Simulation summary

At the DFT (PBE) level, MgLaTl [P-62m] (+0.8% uniaxial strain along [11-20]) (remark: doubtful) shows a density of states within about 0.2 eV of the Fermi energy of 0.276 states/eV per atom.
According to SCAN, Nb$_3$WC$_2$ [Cm, no. 8] (-1% uniaxial strain parallel to [001]) has a density of states within about 0.2 eV of the Fermi energy of 0.405 states/eV per atom.
At the DFT (PBE) level, Al [Fm-3m] (at 1.5 GPa) shows a density of states within about 0.2 eV of the Fermi energy of 0.382 states/eV per atom and an average band velocity magnitude at E$_F$ of 14.90 10⁵ m/s.
According to revPBE, rutile tungsten dioxide has a density of states within about 0.2 eV of the Fermi energy of 0.248 states/eV per atom.
At the r2SCAN meta-GGA level, a sheet of VSe2 (+1% biaxial strain in its plane) (remark: not the ground state) shows a density of states within about 0.2 eV of the Fermi energy of 0.444 states/eV per atom, a spin polarization P close to the Fermi level of 82.14 % and a maximum site-projected spin moment of 1.357 μB.
At the r2SCAN meta-GGA level, InAuPdSn [P3m1, no. 156] shows a density of states within about 0.2 eV of the Fermi energy of 0.479 states/eV per atom and an average band velocity magnitude at E$_F$ of 8.268 10⁵ m/s.
According to optB88-vdW, RuCuAl4 [Cmmm] (-0.5% biaxial strain in the (100) plane) has a density of states within about 0.2 eV of the Fermi energy of 0.366 states/eV per atom, a strain energy of 0.518 meV/atom and an average in-plane normal stress (+ tensile, − compressive) of -1.106 GPa.
At the LAK level, MoNbS$_4$ [Cmmm, no. 65] shows a density of states within about 0.2 eV of the Fermi energy of 0.643 states/eV per atom.
At the LAK level, Nb$_3$V$_2$N$_5$ [Amm2, no. 38] (under biaxial strain of +2% in the (100) plane) shows a density of states within about 0.2 eV of the Fermi energy of 0.103 states/eV per atom.
At the DFT (PBEsol) level, Si$_2$C$_3$ [R3m, no. 160] (pressurized to 6 GPa) shows a density of states within about 0.2 eV of the Fermi energy of 0.063 states/eV per atom.
According to rev-vdW-DF2, CdSnSe2 [P4/nmm] has a density of states within about 0.2 eV of the Fermi energy of 0.252 states/eV per atom.
At the DFT (PBE) level, FeCo$_2$PdB$_4$ [Pm, no. 6] (remark: doubtful) shows a density of states within about 0.2 eV of the Fermi energy of 0.230 states/eV per atom.
At the optB88-vdW level, ordered PtSi$_{0.25}$Ge$_{0.75}$ [Pm, no. 6] (under biaxial strain of +1% in the (100) plane) shows a density of states within about 0.2 eV of the Fermi energy of 0.297 states/eV per atom, a strain energy of 1.823 meV/atom and an average in-plane normal stress (+ tensile, − compressive) of 1.640 GPa.
At the BLYP level, HfNb$_2$CN$_2$ [P3m1, no. 156] shows a density of states within about 0.2 eV of the Fermi energy of 0.491 states/eV per atom.
At the DFT (PBEsol) level, KScIrO$_4$ [I4mm, no. 107] shows a density of states within about 0.2 eV of the Fermi energy of 0.656 states/eV per atom.
According to DFT (PBE), Be$_4$CuAl [F$\bar{4}$3m, no. 216] (under biaxial strain of -1.5% in the (110) plane) has a density of states within about 0.2 eV of the Fermi energy of 0.137 states/eV per atom, a strain energy of 4.381 meV/atom and an average in-plane normal stress (+ tensile, − compressive) of -4.904 GPa.
According to DFT (PBEsol), NbNi [R$\bar{3}$m, no. 166] has a density of states within about 0.2 eV of the Fermi energy of 1.018 states/eV per atom and an average band velocity magnitude at E$_F$ of 4.321 10⁵ m/s.
According to DFT (PBEsol), CaAl2Si2 [P-3m1] has a density of states within about 0.2 eV of the Fermi energy of 0.146 states/eV per atom, a direction-averaged ω$_p$ of 2.328 eV, an in-plane Drude plasma frequency of 2.550 eV, a c-axis unscreened plasma energy of 1.805 eV, a bulk resistivity × MFP, directional mean of 51.02 10⁻¹⁶ Ω m² and an in-plane ρ$_0$ × λ (⊥ c) of 45.13 10⁻¹⁶ Ω m².
At the optB88-vdW level, ordered Si$_2$Ge$_{0.5}$Sn$_{0.5}$C [Pm, no. 6] (under biaxial strain of +4.5% in the (100) plane) shows a density of states within about 0.2 eV of the Fermi energy of 0.161 states/eV per atom, a strain energy of 41.70 meV/atom and an average in-plane normal stress (+ tensile, − compressive) of 8.088 GPa.
According to DFT (PBEsol), TaMo [Pm-3m] has a density of states within about 0.2 eV of the Fermi energy of 0.582 states/eV per atom and an average band velocity magnitude at E$_F$ of 8.071 10⁵ m/s.
At the DFT (PBEsol) level, titanium monoselenide [P6$_3$/mmc, no. 194] shows a density of states within about 0.2 eV of the Fermi energy of 0.557 states/eV per atom.
According to DFT (PBE), AuZnP$_3$ [C2/m, no. 12] (-3% uniaxial strain parallel to [100]) has a density of states within about 0.2 eV of the Fermi energy of 0.254 states/eV per atom.
At the DFT (PBEsol) level, NaPbAs [P42/mmc] shows a density of states within about 0.2 eV of the Fermi energy of 0.281 states/eV per atom.
At the r2SCAN meta-GGA level, BaSrRu2O6 [Imm2] shows a density of states within about 0.2 eV of the Fermi energy of 0.250 states/eV per atom, a spin polarization P close to the Fermi level of -89.82 % and a maximum site-projected spin moment of 1.413 μB.
According to WC, VNb2GeSi5 [I4mm] has a density of states within about 0.2 eV of the Fermi energy of 0.352 states/eV per atom.
According to DFT (PBEsol), PbIrPAs [P3m1, no. 156] has a density of states within about 0.2 eV of the Fermi energy of 0.470 states/eV per atom and an average band velocity magnitude at E$_F$ of 6.050 10⁵ m/s.
According to DFT (PBE), GeSi$_3$C [R3m, no. 160] (under biaxial strain of +3.6% in the (0001) plane) has a density of states within about 0.2 eV of the Fermi energy of 0.064 states/eV per atom, a strain energy of 24.95 meV/atom and an average in-plane normal stress (+ tensile, − compressive) of 6.433 GPa.
According to DFT (PBEsol), Hf$_5$CN$_4$ [I4/mmm, no. 139] has a density of states within about 0.2 eV of the Fermi energy of 0.286 states/eV per atom.
According to DFT (PBEsol), α′-Ag$_3$In (remark: doubtful) has a density of states within about 0.2 eV of the Fermi energy of 0.296 states/eV per atom.
At the WC level, LiNiO2 [P4/mmm] shows a density of states within about 0.2 eV of the Fermi energy of 0.730 states/eV per atom, an average band velocity magnitude at E$_F$ of 3.399 10⁵ m/s and a maximum site-projected spin moment of 0.000 μB.
At the rev-vdW-DF2 level, ordered Hf$_{0.6}$Zr$_{0.4}$N [Immm, no. 71] (-1.5% uniaxial strain parallel to [010]) shows a density of states within about 0.2 eV of the Fermi energy of 0.285 states/eV per atom.
At the r2SCAN+rVV10 level, bcc thallium shows a density of states within about 0.2 eV of the Fermi energy of 0.455 states/eV per atom, a G$_H$ of 7.33 GPa, a Hill-averaged Young's modulus of 20.59 GPa, a second-order elastic constant C$_{11}$ of 40.74 GPa, a second-order elastic constant C$_{12}$ of 33.22 GPa and a second-order elastic constant C$_{44}$ of 11.44 GPa. When Tl (Im-3m) is measured, the C11 is 43 GPa (at 523 K, by inelastic neutron scattering), the C12 is 39 GPa (at 523 K, by inelastic neutron scattering) and the C44 is 12 GPa (at 523 K, by inelastic neutron scattering). When Tl (P63/mmc) is measured, the shear modulus is 2.67 GPa and the Young's modulus is 15.3 GPa (single crystal, Hill average of measured single-crystal constants).